[DFT-HSE06] Li4SrAs2 [R-3m]: calculated Eg^dir = 2.125 eV
[HSE06+D3(BJ)] TiPt2S5Se [P3m1]: calculated Eg^dir = 0.903 eV
[r2SCAN50+SOC] potassium lithium cadmium selenide KLiCdSe2 [C2/m]: calculated Eg^dir = 4.707 eV
[DFT-PBEsol] LaSeF [P6_3/mmc], (0001)-plane biaxial strain: -1%: calculated Eg^dir = 1.509 eV; vs measured: unstrained LaSeF (P63/mmc): band gap = 2.81 eV (powder, diffuse reflectance)
[DFT-HSE06] GaAl3SbAs3 [P3m1], (0001)-plane biaxial strain: -1.2%: calculated Eg^dir = 0.789 eV, strain energy per atom = 3.559 meV/atom, ⟨σ∥⟩ (tension positive) = -2.045 GPa
[DFT-PBEsol] Na2LiCa6N3S3 [C2/m]: calculated Eg^dir = 0.949 eV
[DFT-HSE06] CaH4O2Br2 [C2/m]: calculated Eg^dir = 6.251 eV
[rVV10] zinc-blende ZnS [F-43m]: calculated Eg^dir = 1.765 eV; vs measured: band gap = 3.7 eV (sphalerite, 0 K)
[DFT-r2SCAN] barium lanthanum aluminum oxide BaLaAlO4 [I4mm]: calculated Eg^dir = 3.264 eV
[DFT-PBEsol] HZn2PO5 [P-1]: calculated Eg^dir = 3.444 eV
[DFT-HSE06] calcium titanium chloride CaTiCl6 [R-3m]: calculated Eg^dir = 3.508 eV
[DD-RSH-CAM] lead zinc tungsten oxide Pb2ZnWO6 [I4/m], pressurized to 12 GPa: calculated Eg^dir = 3.854 eV
[rVV10] Sb4TeSe3Cl4 [P3m1], (0001)-plane biaxial strain: -1.6%: calculated Eg^dir = 0.796 eV
[r2SCAN+D3(BJ)] BaSbS2F [P2_1/c]: calculated Eg^dir = 2.206 eV
[DFT-HSE06] M-type LuTaO4, (001)-plane biaxial strain: -0.5%: calculated Eg^dir = 5.785 eV, hole effective mass (harmonic mean over directions) = 1.712 m₀, strain energy per atom = 0.554 meV/atom, ⟨σ∥⟩ (tension positive) = -1.407 GPa
[DFT-PBEsol] zirconium titanium oxide ZrTi3O8 [Pm], uniaxial strain ∥ [010]: +2.4%: calculated Eg^dir = 2.544 eV
[r2SCAN-L] C16H11IO [P1]: calculated Eg^dir = 2.228 eV
[mTASK] BeTe [F-43m]: calculated Eg^dir = 5.026 eV; vs measured: smallest direct gap = 4.1 eV (298 K)
[HSE06+D3(BJ)] C6H2Br2N2O [P2_12_12_1], pressurized to 1 GPa: calculated Eg^dir = 2.761 eV
[DFT-HSE06] YbZnSbF [P4/nmm] (remark: 4f levels left out): calculated Eg^dir = 1.054 eV
[DFT-HSE06] Pb2Hg2SSe3 [P3m1]: calculated Eg^dir = 1.077 eV, hole effective mass (harmonic mean over directions) = 0.559 m₀
[optB86b-vdW] NaInS2 [I-42d]: calculated Eg^dir = 1.975 eV
[TASK] sodium cadmium fluoride NaCdF3 [R3c], uniaxial strain ∥ [11-20]: +2%: calculated Eg^dir = 5.955 eV
[r2SCAN+D3(BJ)] Hf3Se4Te2 [C2/m]: calculated Eg^dir = 0.510 eV
[HSE06+D3] C2HCl5 [Pnma], pressurized to 2 GPa: calculated Eg^dir = 6.186 eV
[GW (G₀W₀@r2SCAN)] BeCu2GeS4 [I-4], (001)-plane biaxial strain: -1%: calculated Eg^dir = 2.169 eV, median photon energy of the optical transitions = 6.348 eV
[r2SCAN+D3(BJ)] C28H14Cl2N4 [P-1]: calculated Eg^dir = 0.167 eV
[rVV10] C6Cl4S6Os2 [C2/m], pressurized to 2 GPa: calculated Eg^dir = 1.762 eV
[DFT-HSE06] MgZnSSe [P6_3mc]: calculated Eg^dir = 3.106 eV, median photon energy of the optical transitions = 7.441 eV
[evGW0@PBEsol] calcium bismuth iodide Ca2BiI [R-3m]: calculated Eg^dir = 1.844 eV
[DFT-HSE06] magnesium lead sulfide Mg3Pb4S7 [R-3m], shear strain of +1.5% between the [1-100] and [0001] directions: calculated Eg^dir = 1.358 eV, strain energy per atom = 0.745 meV/atom, shear component of the stress tensor = 0.697 GPa
[evGW0@r2SCAN] BiAs3Se6 [P2_1/m], (001)-plane biaxial strain: -0.75%: calculated Eg^dir = 1.229 eV